Calculated properties

* Hf2N2Se in P63/mmc: LDA theoretical direct gap Eg,dir 1.729 eV
* ZnMg3Se3Te in Pm: GW (G0W0@PBEsol) theoretical VBM–CBM gap 3.06 eV
* MnTa2 in I4/mmm: PBEsol Debye temperature from elastic wave velocities 346.5 K
* zinc-blende boron nitride, biaxially strained by +1% in the (111) plane: GW (G0W0@PBE) theoretical direct gap Eg,dir 10.79 eV [lab value: BN (hexagonal (layered), P63/mmc): smallest direct gap = 6.42 eV (film, 300 K, photocurrent excitation spectroscopy)]
* alpha-Cu4Ti: LDA DOS near EF (about ±0.2 eV) 0.524 states/eV per atom
* Cr2MoTaC2 in Pm: PBEsol wavenumber of the lowest-lying optical phonon at the Brillouin zone centre (negative if imaginary) 139.3 cm^-1
* CsCl-type strontium oxide: B1WC theoretical VBM–CBM gap 4.13 eV [lab value: SrO (Fm-3m): band gap = 5.8 eV]
* AlAu3Sr2Ge4 in P-4m2, uniaxial [001] strain of +1.6%, laterally clamped: SevenNet-0 (machine-learned potential) strain energy per atom 1.603 meV per atom, tension-positive uniaxial stress 1.423 GPa
* CaLiBN2 in I-4m2: AM05+U (remark: doubtful) hole effective mass (harmonic mean over directions) 3.196 m₀
* SnWSr4O8 in P4/mmm, uniaxial [100] strain of +4.5%, laterally clamped: r2SCAN ⟨dNN⟩ 2.161 Å, minimum first-shell distance around W 1.990 Å, first-shell W bond distance (max.) 2.080 Å
* KAsHf2O6 in Amm2, pressure: 6 GPa: TPSS hole effective mass (harmonic mean over directions) 1.797 m₀
* SnGeO4 in I-4: RPA@r2SCAN ΔHf -1.64 eV atom⁻¹
* ZrHfSr2P4 in Imma: PBEsol energy relative to the P2/m ordering with 46% unlike pairs 139.5 meV per atom
* TiRuLa2O6 in P4/mmm: PBEsol cell volume per atom 12.0 A^3/atom
* BiBaF6 in R-3m, pressure: 8 GPa: r2SCAN lattice parameter along the a axis 7.352 Å, c-axis length 7.484 Å, ρ 6.545 g/cm^3, ⟨dNN⟩ 2.184 Å, minimum first-shell distance around Ba 2.665 Å, first-shell Ba bond distance (max.) 2.826 Å
* AuBaP in P-6m2, uniaxial strain ε = +1.5% along [0001]: LDA DOS near EF (about ±0.2 eV) 0.191 states/eV per atom, strain energy per atom 1.600 meV per atom, tension-positive uniaxial stress 1.166 GPa
* YTeF in P4/nmm: HSE06 (remark: doubtful: it includes the strain energy of another functional's geometry) ΔHf -2.76 eV atom⁻¹
* HgCd2S2Te in I-4m2: PET-OMat-S (machine-learned potential) (remark: without LO-TO splitting) highest phonon wavenumber at q = 0 (without LO–TO splitting) 245 cm^-1
* Ga3AlSe3S in P3m1, -1.5% biaxial strain in the (0001) plane: rev-vdW-DF2 cell volume per atom 23.6 A^3/atom
* PbRb2Se2 in Ibam: HSE06 ΔHf -0.94 eV atom⁻¹
* C7H7ClO4 in P-1, +4.5% biaxial strain in the (010) plane: optB88-vdW theoretical direct gap Eg,dir 2.864 eV
* LuNiPb in P63mc, at 8 GPa: PBEsol cell volume per atom 18.4 A^3/atom
* ZnCdMg2Te4 in I-42m: PBEsol ΔHf -0.60 eV atom⁻¹
* PdSeBr in C2/m: r2SCAN+rVV10 lattice parameter along the a axis 13.38 Å, b 3.534 Å, c-axis length 7.314 Å, ρ 6.063 g/cm^3, ⟨dNN⟩ 2.442 Å, lattice parameter β (conventional cell) 122.8 deg